DFT results

revTPSS predicts that Sc2Y (space group I4/mmm) has a volume of 26.5 Å³ per atom.
HSE06+D3(BJ) predicts that MgThBr6 (space group P-31m) has a volume of 32.8 Å³ per atom.
LDA gives W2Nb (space group Cmcm) (+2.4% (100) biaxial strain) a volume of 16.5 Å³ per atom.
TM gives PdNiSn4 (space group P4/mmm) a volume of 20.9 Å³ per atom.
HSE06 gives LiIrSSe (space group R3m) a volume of 20.9 Å³ per atom.
HISS predicts that Pb3SnS4 (space group P4/mmm) has a volume of 25.9 Å³ per atom.
GGA-PBEsol gives GdScO2 (space group R-3m) (at 12 gigapascals) a volume of 15.5 Å³ per atom.
HSE06 predicts that CsNaCdS2 (space group I-4m2) has a volume of 28.5 Å³ per atom.
PET-OMAD-S+D3(BJ) (machine-learned potential) predicts that Ca2CdIBr5 (space group Cm) (+1.2% uniaxial deformation along [010]) has a volume of 29.9 Å³ per atom.
GGA-PBEsol gives B2 RuZr (space group Pm-3m) a volume of 16.9 Å³ per atom. When it is measured, the volume is 17.16 Å³/atom (diffraction).
r²SCAN gives Sr3Ga2O6 (space group I4/mmm) a volume of 13.7 Å³ per atom.
r²SCAN predicts that Zr2PtSi2 (space group Immm) has a volume of 16.9 Å³ per atom.